formula, symmetry, experimental value, theory, volume [A^3/atom]
MoZr4, I4/m, -, DFT-PBEsol, 20.6
BaBeSi, P-6m2, -, r²SCAN+rVV10, 24.0
W2TaHg3S6, Amm2, -, r²SCAN+rVV10, 20.3
Al6MgCa3O13, R3m, -, DFT-r2SCAN, 14.1
Cu3CaO4, Pm-3n, -, r²SCANh, 10.6
BaCuO4, P-1, -, r²SCAN+U, 15.0
GeSbTe3, Pc, -, DFT-HSE06, 38.2
KI, P6_3/mmc, KI (Fm-3m): volume = 44.09 Å³/atom (diffraction), r²SCAN+rVV10, 53.8
Mg2LiB4, R-3m, -, rev-vdW-DF2, 10.9
Ta3C2P, R3m, -, DFT-r2SCAN, 12.6
Hf2Ni2Sn, P42/mnm, -, DFT-r2SCAN, 16.6
RaTaO3, Pm-3m, -, DFT-r2SCAN, 14.1